{"compound": "CrZn3N4(010) surface", "space_group": "Pmn21, orthorhombic", "system": "ISPIN = 1", "method": "r2SCAN", "ionization energy [eV]": 5.2}
{"compound": "Ir2NdB2", "space_group": "Fddd, orthorhombic", "method": "r2SCAN", "remark": "4f moments left out", "net magnetic moment [μB/atom]": 0.0}
{"compound": "Mg2Cu3BiO6", "space_group": "R-3c, rhombohedral", "method": "r2SCAN", "shear modulus [GPa]": 44, "Young's modulus [GPa]": 117}
{"compound": "Pt4Ce3", "space_group": "R-3, rhombohedral", "method": "r2SCAN", "calculated band gap [eV]": 0.0}
{"compound": "Cu3AsS4", "space_group": "Pmn21", "method": "r²SCAN+rVV10", "calculated band gap [eV]": 0.2, "observed": "band gap 1.36 eV"}
{"compound": "Y2PS(10-17) surface", "space_group": "R-3m, rhombohedral", "method": "r2SCAN", "work function [eV]": 3.2}
{"compound": "Pb2B2O5(010) surface", "space_group": "P1, triclinic", "method": "r2SCAN", "surface energy [J/m2]": 0.5}
{"compound": "MoIr2", "space_group": "Immm", "method": "r2SCAN", "formation energy [eV/atom]": -0.2}
{"compound": "V5Ge3(0001) surface", "space_group": "P63/mcm, hexagonal", "method": "r2SCAN", "surface energy [J/m2]": 1.7}
{"compound": "Cr4MnMgO8", "space_group": "F-43m, cubic", "method": "r²SCAN+U, with HSE06's ε∞", "largest coupling of a longitudinal thickness vibration [%]": 0.0, "largest longitudinal piezoelectric voltage coefficient [mV m/N]": 2.1, "largest harvesting figure e31,f²/ε [GPa]": 0.0, "largest coupling of a shear thickness vibration [%]": 0.0}
{"compound": "Lu2SiI2", "space_group": "R-3m, rhombohedral", "method": "r²SCAN, averaged at 300 K, over all directions", "mean hole mass [mₑ]": 0.81}
{"compound": "AgY2S", "space_group": "P21/m, monoclinic", "system": "ISPIN = 1", "method": "r2SCAN", "calculated band gap [eV]": 0.0}
{"compound": "MgSc2S4", "space_group": "Fd-3m", "method": "r2SCAN", "static dielectric constant": 14}
{"compound": "V2Al2O7", "space_group": "C2/c, monoclinic", "method": "Boltzmann equation in r²SCAN+U", "remark": "without scattering by spins", "ratio of the lattice thermal conductivity in r2SCAN+U at 300 K in the best direction to that in the worst": 1.15, "lattice thermal conductivity in r2SCAN+U at 300 K in the worst direction [W/(m K)]": 4.37, "mean lattice thermal conductivity at 300 K by the Boltzmann equation in r2SCAN+U [W/(m K)]": 4.79}
{"compound": "α-thorium dicarbide", "method": "r2SCAN", "shear modulus [GPa]": 53, "Young's modulus [GPa]": 138}
{"compound": "Na2HgSnS4", "space_group": "I-4", "method": "r2SCAN", "bulk modulus [GPa]": 31}
{"compound": "CsAuO2", "space_group": "Cmcm", "method": "r2SCAN", "volume [Å³/atom]": 25}
{"compound": "AlCdCuTe3", "space_group": "C2221, orthorhombic", "method": "HSEsol", "net magnetic moment [μB/atom]": 0.0}
{"compound": "Cd17Ba2", "space_group": "R-3m, rhombohedral", "method": "r2SCAN", "net magnetic moment [μB/atom]": 0.0}
{"compound": "ferroelectric lithium niobate", "method": "Meep, on r²SCAN with the gap of HSE06", "efficiency of a flat lens's zone at 532 nm [%]": 40.9}
{"compound": "aluminum tantalate", "space_group": "Pbcn, orthorhombic", "system": "elements: metals", "method": "HSE06", "energy of the cheapest swap of two unlike atoms [eV]": 2.10}
{"compound": "SnPtLu", "space_group": "P-62m, hexagonal", "method": "linear response in r²SCAN", "electron-phonon coupling λ": 0.25}
{"compound": "Sc5S2", "space_group": "C2/c, monoclinic", "method": "r2SCAN", "bulk modulus [GPa]": 76}
{"compound": "Hf2N2Se", "space_group": "P-3m1, trigonal", "method": "HSE06", "calculated least direct gap [eV]": 2.83}
{"compound": "Hf2NdN3", "space_group": "P-3m1, trigonal", "method": "Meep, on r²SCAN", "contrast of the mask's dense lines [%]": 99.9, "mask's difference in best focus between two pitches [nm]": 10.7}
{"compound": "ZnSbO2Cl", "space_group": "P21/m, monoclinic", "method": "AMSET without the carriers' screening of phonons (r²SCAN's bands fitted to HSE06's, with spin-orbit coupling)", "mobility of holes at 600 K by AMSET [cm²/(V s)]": 3, "peak power factor with holes at 600 K by AMSET [μW/(cm K²)]": 1.8, "Seebeck coefficient with 10¹⁹ holes per cm³ at 600 K by AMSET [μV/K]": 398, "peak figure of merit with holes at 600 K for an assumed lattice": 0.10, "mobility of holes at 600 K by AMSET along the second-best axis [cm²/(V s)]": 3, "rate at which polar phonons scatter holes in the pure crystal at 600 K [per ps]": 522.5}
{"compound": "InMgCuTe3", "space_group": "Cm, monoclinic", "method": "r2SCAN", "lattice thermal conductivity in r2SCAN at 300 K in the best direction [W/(m K)]": 7.35}
{"compound": "HgMg2Te3", "space_group": "Imm2, orthorhombic", "method": "r2SCAN", "calculated least direct gap [eV]": 1.66}
{"compound": "Ir2YO6", "space_group": "P-31m, trigonal", "method": "r2SCAN", "free path beyond which half of the heat is carried at 300 K by the Boltzmann equation in r2SCAN [nm]": 33.0, "share of the heat-carrying phonons' scattering that is by four-phonon collisions at 300 K by the Boltzmann equation in r2SCAN [%]": 3.3}
{"compound": "Zn5La(21-31) surface", "space_group": "P6/mmm, hexagonal", "method": "r2SCAN", "work function [eV]": 3.8}
{"compound": "Cs2GeTe4(210) surface", "space_group": "Pnma, orthorhombic", "method": "r2SCAN", "remark": "perhaps lowered by a distortion", "surface energy [J/m2]": 0.2}
{"compound": "TlInS2-III", "space_group": "P63/mmc", "method": "AMSET without the carriers' screening of phonons (r²SCAN's bands fitted to HSE06's, with spin-orbit coupling)", "share of polar phonons in the pure crystal's scattering of electrons at 900 K [%]": 99, "ratio of the best axis's peak power factor with electrons at 900 K by AMSET to the worst axis's at that doping": 4.0, "peak power factor with electrons at 900 K by AMSET along the best axis [μW/(cm K²)]": 10.0, "conductivity with 10¹⁹ electrons per cm³ at 900 K by AMSET [S/cm]": 28, "mobility with 10¹⁹ electrons per cm³ at 900 K by AMSET [cm²/(V s)]": 17}